* Sn3N4 (tin(IV) nitride) in P31c, #159: MACE-MPA-0 (machine-learned potential) (remark: without LO-TO splitting) ω_max(Γ) 698 cm-1
* strontium bismuth tantalum oxide (Sr2BiTaO6) in I4/m, #87: SevenNet-0 (machine-learned potential) (remark: without LO-TO splitting) ω_max(Γ) 759 cm-1
* TaNb3As2N2 in Pmm2: DFT (r2SCAN) (remark: without LO-TO splitting) ω_max(Γ) 511 cm-1
* ZB gallium(III) arsenide: PBE+D3 (remark: without LO-TO splitting) ω_max(Γ) 263 cm-1 [observed: highest zone-centre phonon 269 cm⁻¹ (far-infrared ellipsometry)]